First-principles data

Nd₂Ti₂O₇ (#227)
functional: DFT (r2SCAN)
bulk modulus: 198 GPa

InAl₂N₃ (#36)
functional: mBJ
calculated difference between the lowest direct gap and the fundamental band gap in mBJ: 0.02 eV

ErYAl₂O₆ (#26)
functional: Boltzmann equation in r²SCAN
ratio of coherence conductivity κc to total lattice thermal conductivity κL at 300 K (BTE with the r2SCAN functional): 6.41 %
r2SCAN Boltzmann-transport lattice thermal conductivity anisotropy (highest/lowest direction) at 300 K: 1.17
lattice thermal conductivity along the least conductive direction at 300 K (BTE, r2SCAN): 8.46 W/m·K
mean relative spectral width of the phonon modes at 300 K from Boltzmann transport theory at the r²SCAN level: 1.52 %
mean phonon thermal conductivity at 300 K calculated with the r2SCAN functional: 9.26 W/m·K

NiGeSb (#14)
functional: r²SCAN+rVV10, from the optical spectrum
plasma frequency of the conduction electrons: 2.45 eV

Ag₂ZnSnTe₄ (#82), temperature: 120
functional: hybrid DFT (HSE06)
largest eigenvalue of the κl tensor at 120 K (HSE06 + BTE): 5.87 W/m·K
mean lattice contribution to the thermal conductivity at 120 K with all elements monoisotopic (Boltzmann equation, HSE06): 5.83 W/m·K
HSE06-BTE ratio of four-phonon to total scattering for heat-conducting modes at T = 120 K: 11.4 %
MFP below which phonons contribute 50% of κ_lat at 120 K (HSE06, BTE): 441.0 nm
120 K lattice thermal conductivity (LTC) along a from the Peierls–Boltzmann equation using HSE06: 5.87 W/m·K
lattice thermal conductivity κb at 120 K from HSE06 BTE calculations: 5.87 W/m·K

BiNiO₃ (#14)
functional: r²SCAN+rVV10
volumetric mass density: 9.44 g/cm3
energy above the convex hull of competing phases: 16 meV/atom
cohesive energy: 4.42 eV/atom
electronic density of states at the Fermi level N(EF): 0.03 per eV per atom

Na₂ZnGeO₄ (#7)
functional: DFT (r2SCAN)
magnetic moment per atom: 0.00 Bohr magnetons per atom

Sc₇In₃ (#71)
functional: DFT (PBEsol)
formation enthalpy: -0.37 eV/atom

double perovskite Sr₂ZnOsO₆
functional: DFT (r2SCAN)
volumetric mass density: 7.09 g/cm3
energy above the convex hull of competing phases: -2 meV/atom
cohesive energy: 5.18 eV/atom
electronic density of states at the Fermi level N(EF): 0.42 per eV per atom

YCu₄Si₃ (#123)
functional: DFT (r2SCAN)
r.m.s. velocity on the Fermi surface: 8.37 10⁵ m/s
plasma frequency along the a axis: 6.40 eV
plasma energy along the b direction: 6.40 eV
plasma energy along the c direction: 5.27 eV

α-FeSO4 (Cmcm)
functional: r²SCAN+U
bulk modulus: 73 GPa

zircon LuVO₄
functional: DFT (r2SCAN)
lattice thermal conductivity along the most conductive direction at 300 K (BTE, r2SCAN): 7.71 W/m·K

Rh₂In₃ (#164)
functional: DFT (r2SCAN)
volumetric mass density: 9.54 g/cm3
energy above the convex hull of competing phases: 19 meV/atom
cohesive energy: 4.08 eV/atom
electronic density of states at the Fermi level N(EF): 0.64 per eV per atom

Al₂TeSe₄ (#87)
functional: strained cells' stresses (r²SCAN)
longitudinal modulus M passed to AMSET: 50 GPa

HgCdSeS (#160), (10-14) surface
functional: DFT (r2SCAN)
surface energy σ: 0.33 J/m^2

Hg2GeSiP4 (I-4)
functional: derived from AMSET without the carriers' screening of phonons (r²SCAN's bands fitted to HSE06's, with spin-orbit coupling), and from the phonons' Boltzmann equation (r²SCAN)
peak p-type ZT at 900 K with the lattice thermal conductivity scaled from 300 K: 1.91

Ba₄BiInO₈ (#65)
functional: hybrid DFT (HSE06)
calculated minimum direct energy gap: 3.08 eV
volumetric mass density: 6.93 g/cm3
energy above the convex hull of competing phases: -55 meV/atom

CaSnO₃ (#62)
functional: DFT (r2SCAN)
volumetric mass density: 5.55 g/cm3
energy above the convex hull of competing phases: -24 meV/atom
cohesive energy: 5.27 eV/atom
experiment: density 5.572 g/cm³ (perovskite type, X-ray cell volume)

orthorhombic Bi₂SiO₅ (#36)
functional: HSE06, with r²SCAN's spin-orbit correction
calculated photodiode band gap: 3.66 eV

NbZn2Al (P4/mmm)
functional: DFT (r2SCAN)
formation enthalpy: -0.33 eV/atom

Y₆N₅ (#12), gap: HSE06
functional: an index that was given by hand
remark: with an index that was given by hand
reticle-induced offset in best focus between two pitches: 17.7 nm
film thickness required to reach an optical density of 3 at 193 nm: 82 nm
film refractive index at 193 nm: 5.10

Ni₆(P₃O₁₀)(P₂O₇)₂ (#11)
functional: r²SCAN+U
remark: the magnetic order is undecided
maximum magnetic moment on an individual atom: 1.76 μB
magnetization: 0.34 T
abs((N_↑ − N_↓)/(N_↑ + N_↓)) at EF: 2 %
E(lowest non-FM order) − E(FM): -1 meV per magnetic atom

Sr₂Pd₄P₃ (#119), (116) surface
functional: DFT (r2SCAN)
surface energy σ: 1.03 J/m^2

Ba₂BiSbO₆ (#148)
functional: DFT (r2SCAN)
formation enthalpy: -2.24 eV/atom

LaCo₂Ge₂ (#139)
functional: DFT (r2SCAN)
volume per atom: 17.3 Å^3/atom

Ag₅Au₄Sn (#2)
functional: DFT (r2SCAN)
shear modulus: 23 GPa
modulus of elasticity in tension: 64 GPa

ZnAl₃ (#221), (111) surface
functional: DFT (r2SCAN)
work function φ: 4.00 eV

CaGeN (#164)
functional: DFT (r2SCAN)
volume per atom: 18.3 Å^3/atom

Zr₄TaC₄ (#87)
functional: r²SCAN+rVV10
remark: the magnetic order is undecided
maximum magnetic moment on an individual atom: 0.11 μB
magnetization: 0.03 T
abs((N_↑ − N_↓)/(N_↑ + N_↓)) at EF: 4 %

KGdS₂ (#166)
functional: hybrid DFT (HSE06)
calculated minimum direct energy gap: 3.26 eV
experiment: KGdS2 (R-3m): band gap 3.76 eV (doped, band edge in photoluminescence excitation)

HgGa₄As₄Se (#160)
functional: r²SCAN+rVV10
lattice thermal conductivity along the most conductive direction at 300 K (BTE, r2SCAN): 5.18 W/m·K

NaAlSi₂O₆ jadeite, temperature: 300, mass of: Na, mass: 6.9
functional: Boltzmann equation in r²SCAN, with Na's mass set to 6.9
r2SCAN Boltzmann-transport lattice thermal conductivity κ_lat at 300 K, averaged over x, y and z, with the mass of one element artificially changed: 13.29 W/m·K
phonon thermal conductivity κph in the highest-κ direction at 300 K, from the Boltzmann equation with r2SCAN and a modified mass for one element: 17.76 W/m·K
r2SCAN BTE phonon thermal conductivity κph in the direction of poorest heat conduction at 300 K, with one element assigned a different mass: 10.70 W/m·K
ratio of maximum to minimum directional lattice thermal conductivity at 300 K from the Boltzmann transport equation with r2SCAN and an altered atomic mass for one element: 1.66
r2SCAN BTE isotope-pure κph at T = 300 K, averaged over directions, with one element assigned a different mass: 13.31 W/m·K
mean relative phonon linewidth at 300 K (BTE, r2SCAN, one element's mass changed): 1.20 %